First-principles data

W2Te3S (Cm) by rev-vdW-DF2 -> formation enthalpy -0.3 eV atom⁻¹
(111) L12 Fe3Ni surface, 8.1 Å film by PBEsol -> mean nearest-neighbor separation 2.455 Å, z_max − z_min of the slab's atomic positions 6.143 Å, shortest interatomic distance d_min 2.448 Å
WMoO6 (Pm), freestanding sheet, 1 layer by PBEsol (remark: doubtful: it includes the strain energy of another functional's geometry) -> formation enthalpy -2.1 eV atom⁻¹
rhombohedral Al4C3 (R-3m), (11-20) surface, 8.3 Å film by PBE+D3(BJ) -> valence band maximum below the vacuum level 4.8 eV
Ti2SiGe (C2/m), neutral titanium vacancy (VTi), 28-atom cell, from the pure elements by r2SCAN+rVV10 (remark: doubtful: it includes the strain energy of another functional's geometry) -> formation energy E_f 2.1 eV
PtPBr (P3m1), freestanding sheet, 5 layers by PBE+D3(BJ) -> mean nearest-neighbor separation 2.483 Å, thickness d from the bottommost to the topmost atom 27.00 Å, average interlayer spacing 5.987 Å
(110) LiMgPdHg surface (F-43m), 4.6 Å film by PBEsol -> workfunction 3.8 eV
GeBiSbTe4 (R3m) by SevenNet-0 (machine-learned potential) (remark: doubtful: it includes the strain energy of another functional's geometry) -> formation enthalpy -0.2 eV atom⁻¹
HfZrO4 (Pc), copper on the zirconium site (CuZr), 1 in 4 by MACE-MPA-0 (machine-learned potential) -> substitution energy 10.9 eV
(11-20) ZnLa2P2Te surface (P-6m2), 4.6 Å film by PBE -> γ_surf 0.5 J m⁻²
(11-20) SrIn2P2 surface (P63/mmc), 8.2 Å film by PBE -> valence band maximum below the vacuum level 3.3 eV
(001) diamond-cubic Ge surface (Fd-3m), 11.5 Å film, hydrogen-capped by PBE -> slab thickness between the outermost non-H nuclei 9.966 Å, closest contact distance among atoms other than hydrogen 2.473 Å
ScAlO3 (Cm) by SevenNet-l3i5 (machine-learned potential) -> formation enthalpy -3.2 eV atom⁻¹
(100) PtNiSi2 surface (Pmn21), 14.0 Å film by PBEsol -> γ_surf 1.9 J m⁻²
Ge2NCl (Pmn21), sheet, 1 layer by PBE -> electron affinity (EA) 4.3 eV
Na2O (Fm-3m), neutral oxygen vacancy (VO), 48-atom cell, O-rich by rev-vdW-DF2 (remark: doubtful: it includes the strain energy of another functional's geometry) -> formation energy E_f 5.3 eV
BAlN2 (Pmn21), (010) surface, 10.1 Å film by LDA (remark: doubtful: it includes the strain energy of another functional's geometry) -> γ_surf 6.1 J m⁻²
(11-20) Ga3Al2P2As3 surface (R3m), 6.0 Å film by PBE -> valence band maximum below the vacuum level 5.3 eV
(100) Pd2InSb surface (Pmma), 5.3 Å film by PBE -> workfunction 4.3 eV
H2CdO2 (P-3m1) by PBEsol+D3(BJ) -> cell volume per atom 9 Å3/atom; vs lab value: H2CdO2 (Cm): volume 9.85 Å³/atom (diffraction)
Ag3Cu3Sn2 (Pm), nickel on the silver site (NiAg) (site 2 of 3), 16.7% Ni by PBEsol -> cell length a 4.839 Å, lattice parameter b 4.442 Å, lattice constant c 5.796 Å, average of the 12 shortest interatomic distances from the doping site 2.802 Å, per-atom volume change ΔV/V0 -3.353 %
Hf5NbCN5 (P3m1) by PBEsol -> DOS within ~0.4 eV of EF 0.291 states/eV per atom
Zr2NiAs2 (P63/mmc), Sc substituting for Zr, 25% Sc by MS2 -> DOS within ~0.4 eV of EF 0.293 states/eV per atom
ZnCd2Ga2GeO8 (Cm) by PBE (remark: doubtful: the cell and its end members may not have kept one structure) -> ΔH_mix relative to Cd3Ga2GeO8 (Cm) and Zn3Ga2GeO8 (Cm) -12.32 meV atom⁻¹
(010) Al2O3 surface (Pnnm), 19.4 Å film by PBE+D3(BJ) -> computed direct gap Eg,dir 3.214 eV; vs lab value: bulk Al2O3 (R-3c): band gap 9.57 eV (at an unstated temperature, by vacuum ultraviolet spectroscopy)
(10-10) TiNbRu4Al2 surface (R-3m), 5.0 Å film by PBE -> workfunction 4.2 eV
GaB6As (C2), neutral interstitial arsenic (As(i)), 32-atom cell by r²SCAN -> maximum displacement of a host atom from its unrelaxed position 1.948 Å
MgZn4CdO6 (C2) by HSE06@PBE -> computed VBM–CBM gap 2.4 eV
GaAl3O6 (R3), lead on the gallium site (PbGa), 1 in 4 by PBEsol -> total spin moment ms of the cell 0.933 μB, maximum local spin moment 0.224 μB
Ta2AsP (Pc) by PBE -> bulk modulus 190 GPa
TaV4, film with its surfaces parallel to the (110) planes, about 8 Å thick ({321} on the underlying cubic axes) by PBEsol -> DOS within ~0.2 eV of EF 1.454 states/eV per atom
Pt2Se3Te (P3m1) by rev-vdW-DF2 -> DOS within ~0.4 eV of EF 0.339 states/eV per atom